formula & space group & case & method & remark & result & experimental value \\
\hline
AlN & F-43m & - & DFT-PBE & - & atomic volume 10.7 Å³/atom & AlN (P63mc): volume 10.43 Å³/atom (diffraction) \\
CdRuP2 & R3m & - & MS2 & - & average Fermi velocity 3.648 10⁵ m/s & - \\
anatase-type SnO2 & - & - & PBE0 & - & calculated minimum vertical band gap 4.494 eV & SnO2 (rutile, P42/mnm): band gap 3.59 eV \\
K2RbBiCl6 & Fm-3m & at 1.5 GPa & PET-OMAD-S (machine-learned potential) & - & atomic volume 34.5 Å³/atom & - \\
cubic K2ReBr6 & Fm-3m & - & DFT-r2SCAN & not the ground state & magnetic moment 0.33 μB per atom & - \\
wurtzite GaP & - & +1.6% uniaxial strain parallel to [11-20] & DFT (LDA) & doubtful & electron effective mass m* 0.17 m₀ & GaP (F-43m): electron mass 0.25 m_e (n-type, cyclotron mass, B along [100], pulsed-field cyclotron resonance) \\
RuSbBr6 & P-31m & - & PBE+D3(BJ) & - & magnetic moment 0.12 μB per atom & - \\
WNb3S7Se & P3m1 & +1% biaxial strain in the (0001) plane & DFT (LDA) & - & calculated VBM–CBM gap 0.00 eV & - \\